DFT (PBEsol) gives orthorhombic GeNi a density of 8.312 g/cm³, a mean distance to the nearest neighbour of 2.324 Å, a lattice constant a of 5.321 Å, a lattice constant b of 3.439 Å, a lattice constant c of 5.735 Å and a mean distance from the Ge site to its 8 nearest neighbours of 2.513 Å. In experiments on it, a = 5.4, b = 3.45, c = 5.85 Å (powder, X-ray diffraction, on the paper's own axes).
DFT (PBEsol) gives C15 YIr2 (Fd-3m) (-1.5% biaxial strain in the (001) plane) a density of 15.16 g/cm³, a mean distance to the nearest neighbour of 2.763 Å, a shortest distance from Y to its first shell of neighbours of 3.069 Å, a longest distance from Y to its first shell of neighbours of 3.230 Å and a strain normal to the (001) plane of 1.620 %.
DFT (PBE) gives ordered Hg0.25Cd0.75S0.75Se0.25 (P3m1, No. 156) a density of 5.453 g/cm³, a mean distance to the nearest neighbour of 2.586 Å, a lattice constant a of 4.250 Å, a lattice constant c of 13.88 Å and a mean distance from the Cd site to its 4 nearest neighbours of 2.605 Å.
DFT (PBE) predicts that Cr3Si-type Nb3Sb has a density of 8.948 g/cm³, a mean distance to the nearest neighbour of 2.727 Å, a lattice constant a of 5.297 Å and a mean distance from the Nb site to its 14 nearest neighbours of 3.078 Å. In the lab, it shows a density of 8.83 g/cm³ (β-W) and a = 5.262 Å (A15).
DFT (PBEsol) predicts that O6Os2Rb beta-pyrochlore (biaxially strained by +3% in the (001) plane) has a density of 6.961 g/cm³, a mean distance to the nearest neighbour of 2.045 Å, a shortest distance from Rb to its first shell of neighbours of 3.067 Å, a longest distance from Rb to its first shell of neighbours of 3.263 Å and a strain normal to the (001) plane of -2.367 %.
DFT-LDA gives ordered Ga0.5Al0.5Sb (F-43m, No. 216) a density of 4.990 g/cm³, a mean distance to the nearest neighbour of 2.633 Å and a lattice constant a of 12.19 Å.
DFT (PBEsol) predicts that N4Sn3 (I-43d, No. 220) has a density of 6.688 g/cm³, a mean distance to the nearest neighbour of 2.059 Å, a lattice constant a of 7.425 Å and a mean distance from the Sn site to its 4 nearest neighbours of 2.059 Å. As measured, N4Sn3 (γ, spinel, Fd-3m) has a density of 7.42 g/cm³.
DFT (PBE) predicts that B2 RuAl (Pm-3m) has a density of 7.846 g/cm³, a mean distance to the nearest neighbour of 2.601 Å, a lattice constant a of 3.004 Å and a mean distance from the Al site to its 8 nearest neighbours of 2.601 Å. When it is measured, the density is 7.95 g/cm³ (B2) and a = 2.992 Å (quoted from Fleischer et al.).
DFT (PBE) gives SbSc (P6_3/mmc, No. 194) a density of 4.363 g/cm³, a mean distance to the nearest neighbour of 2.901 Å, a lattice constant a of 5.024 Å, a lattice constant c of 5.805 Å and a mean distance from the Sc site to its 4 nearest neighbours of 2.901 Å.
PBE+D3(BJ) gives SnZrSe3Te (P21/m) a density of 5.968 g/cm³, a mean distance to the nearest neighbour of 2.716 Å, a lattice constant a of 9.176 Å, a lattice constant b of 3.796 Å, a lattice constant c of 9.208 Å and a β of the conventional cell of 94.60 °.
DFT-LDA gives C8HfSi7 (P3m1, No. 156) a density of 4.527 g/cm³, a mean distance to the nearest neighbour of 1.898 Å, a lattice constant a of 3.108 Å, a lattice constant c of 20.66 Å and a mean distance from the Hf site to its 4 nearest neighbours of 2.086 Å.
DFT (PBE) predicts that ZnNiCo4S8 (F-43m) has a density of 4.794 g/cm³, a mean distance to the nearest neighbour of 2.242 Å, a lattice constant a of 9.487 Å and a mean distance from the Ni site to its 4 nearest neighbours of 2.222 Å.